{"formula": "Mg6FeS6O2", "sg": "I4/mmm", "xc": "HSE03", "calculated VBM–CBM gap [eV]": 0.84}
{"formula": "La₄SbP₂Se", "sg": "P2/m", "xc": "r2SCAN", "Debye temperature (elastic) [K]": 286.4}
{"formula": "BaMg2Ni3", "sg": "P4/mmm", "xc": "PET-OMat-S (machine-learned potential)", "minimum optical phonon frequency ω_min at the Γ point (imaginary modes negative) [cm-1]": 51.91}
{"formula": "InAl₂NAsP", "sg": "Pm", "xc": "HSE06", "calculated VBM–CBM gap [eV]": 0.32}
{"formula": "USn", "sg": "P6₃/mmc", "xc": "LDA", "remark": "doubtful: it includes the strain energy of another functional's geometry", "E − E(P4/mmm) [meV atom⁻¹]": 416.8}
{"formula": "CuAl2-type FeSn₂", "case": "-1.6% isotropic strain within the (001) plane", "xc": "r²SCAN+rVV10", "DOS within ~0.2 eV of EF [states/eV per atom]": 0.429, "spin polarization near the Fermi level [%]": -5.89, "max. atomic spin moment ms [μB]": 2.244, "measured": "unstrained FeSn2 (I4/mcm): ordered moment 1.7 μB (for Fe, 5 K, magnetic structure in MAGNDATA)"}
{"formula": "Ti₂MnFePd₂Al₂", "sg": "P4̄m2", "xc": "PBEsol", "formation energy from the elements [eV per atom]": -0.56}
{"formula": "Zr₂FeRh", "sg": "P4/mmm", "xc": "r2SCAN", "formation energy from the elements [eV per atom]": -0.49}
{"formula": "OsSe₄", "sg": "C2/m", "xc": "r2SCAN", "⟨d⟩ from the Os site to its 6 NNs [angstrom]": 2.486}
{"formula": "KTaSe2", "sg": "P63/mmc", "xc": "optB88-vdW", "effective mass of electrons [mₑ]": 0.66}
{"formula": "InGaO₃", "sg": "P6₁", "case": "ε = -3% along [0001], all other strain components zero", "xc": "r2SCAN", "remark": "doubtful", "reciprocal of the direction-averaged inverse hole effective mass [mₑ]": 5.008}
{"formula": "pavonite (AgBi₃S₅)", "xc": "PBEsol", "volume [Å3/atom]": 24.0, "measured": "volume 24.56 Å³/atom (293 K, diffraction)"}